Simulation summary

Experiment gives unstrained HfO2 (amorphous) a band gap of 5.7 eV (electron energy loss spectroscopy). When tetragonal hafnium(IV) oxide (P42/nmc) (+1.6% [100] uniaxial strain) is calculated with B3LYP, the calculated band gap is 6.54 eV.
When D0a NbNi3 (biaxially strained by +1.2% in the (010) plane) is calculated with vdW-DF-cx, the density of states within about 0.2 eV of the Fermi level is 0.660 states/eV per atom, the energy relative to the unstrained cell is 4.542 meV/atom and the mean in-plane stress, positive in tension is 4.879 GPa.
Measurements on AlGaO3 (alloy, R-3c) find a band gap of 6.45 eV (film, XPS energy-loss onset). When AlGaO3 (R3c) is calculated with HSE06@PBE, the calculated band gap is 5.69 eV.
When trigonal MnSiSb2 (P3m1) (under biaxial strain of +3% in the (0001) plane, other dimensions fixed) is calculated with DFT (r2SCAN), the magnetic moment is 1.00 μB/atom.
When tetragonal ordered Ba0.5Sr0.5ZrO3 (P4/mmm) is calculated with DFT (PBEsol), the elastic constant C33 is 331.7 GPa, the elastic constant C44 is 77.52 GPa, the Poisson's ratio (Hill average) is 0.256, the longitudinal speed of sound in a polycrystal is 7.076 km/s, the transverse speed of sound in a polycrystal is 4.052 km/s and the elastic Debye temperature is 550.7 K.
When Ti2CN (P4/mmm) (-0.8% uniaxial strain along [100]) is calculated with PET-MAD-S 1.6 (machine-learned potential) (remark: without LO-TO splitting), the highest zone-center phonon is 573 cm-1.
We ran revTPSS on cubic TiCo (Pm-3m) (remark: doubtful) and found that its spin polarisation near the Fermi level is 64.36 %.
We ran WC on a sheet of CdCu3O4 (on the lattice of CdSn3O4) and found that its density of states within about 0.2 eV of the Fermi level is 0.390 states/eV per atom.
When orthorhombic ordered CuCl0.5I0.5 (Pmc21) is calculated with GFN1-xTB (tight binding), the volume is 25.1 Å³/atom.
When β-brass (CuZn) (Pm-3m) is calculated with RPBE (remark: without LO-TO splitting), the highest zone-center phonon is 185 cm-1.
When TaNbN (P4/nmm) (+2% biaxial strain in the (110) plane, other dimensions held) is calculated with DFT (PBE), the density of states within about 0.2 eV of the Fermi level is 0.603 states/eV per atom.
We ran PET-OMat-S (machine-learned potential) on a nanosheet of bismuth sulphide (under an in-plane biaxial strain of -1%) (remark: without LO-TO splitting) and found that its highest zone-center phonon is 289 cm-1.
We ran DFT (PBEsol) on NiAs-type cobaltous sulfide (remark: without LO-TO splitting) and found that its highest zone-center phonon is 320 cm-1.
When hexagonal AlMoCo6 (P-6m2) (biaxially strained by +0.8% in the (11-20) plane) is calculated with DFT (PBE), the density of states within about 0.2 eV of the Fermi level is 1.138 states/eV per atom, the spin polarisation near the Fermi level is -62.79 %, the largest spin moment on one atom is 1.056 μB, the energy relative to the unstrained cell is 1.505 meV/atom and the mean in-plane stress, positive in tension is 2.880 GPa.
When beta-tritin tetranitride is calculated with DFT (r2SCAN) (remark: without LO-TO splitting), the highest zone-center phonon is 777 cm-1.
We ran revPBE on trigonal ordered Cd0.5Zn0.5S (P3m1) (biaxially strained by +1.2% in the (10-10) plane) and found that its volume is 24.3 Å³/atom.
We ran DFT (PBE) on TiTaNb2Ru4 (Amm2) and found that its density of states within about 0.2 eV of the Fermi level is 0.952 states/eV per atom.
We ran DFT (PBE) on cubic CdSnAl4O8 (F-43m) and found that its volume is 11.3 Å³/atom.
Measurements on SiO2 (amorphous, fused silica) at ambient pressure find a band gap of 8.9 eV. When tetragonal silicon(IV) oxide (I41/amd) (external pressure of 4 GPa) is calculated with vdW-DF, the calculated band gap is 5.82 eV.
We ran DFT (PBE) on hexagonal La2ScAlO6 (P-6m2) and found that its hole mass (harmonic mean over directions) is 2.338 m_e.
We ran rev-vdW-DF2 on monoclinic ordered W0.5Mo0.5O3 (P21/m) (under biaxial strain of +2.25% in the (001) plane, other dimensions fixed) and found that its hole mass (harmonic mean over directions) is 1.826 m_e, its energy relative to the unstrained cell is 11.32 meV/atom and its mean in-plane stress, positive in tension is 6.271 GPa.
Experiment gives unstrained Ge (4-layer polytype, P63/mmc) a highest zone-centre phonon of 299 cm⁻¹ (powder, Raman). When hexagonal-diamond Ge (P63/mmc) (+2.4% uniaxial strain along [11-20], other dimensions held) is calculated with DFT (r2SCAN) (remark: without LO-TO splitting), the highest zone-center phonon is 294 cm-1.
Measurements on MnSi (P213) find a density of 5.9 g/cm³ (given as specific gravity). We ran DFT (PBE) on MnSi (P63/mmc) and found that its density is 4.030 g/cm³, its mean distance to the nearest neighbour is 2.310 Å, its lattice constant a is 4.135 Å, its lattice constant c is 4.621 Å and its shortest distance from Mn to another atom is 2.310 Å.
When tetragonal Ga3O4Cl (P4/mmm) is calculated with HSE06@PBE, the calculated band gap is 1.53 eV.